Simulation summary

1. zinc blende beryllium sulphide [F-43m]: LDA unit cell dimension a 4.796 Å; vs experiment: a = 4.85 Å (zincblende, 298 K)
2. Rh2TiSn intermetallic [I4/mmm]: r2SCAN+rVV10 unit cell dimension a 4.105 Å, lattice parameter c 7.294 Å
3. hcp scandium [P6_3/mmc]: PBE0 unit cell dimension a 3.291 Å, lattice parameter c 5.337 Å; vs experiment: a = 3.31 Å (hexagonal)
4. MgTe2O5 [Pbcn]: revPBE unit cell dimension a 7.483 Å, unit-cell edge length b 10.994 Å, lattice parameter c 6.152 Å; vs experiment: a = 7.239, b = 10.658, c = 5.988 Å (295 K, diffraction, on the paper's own axes)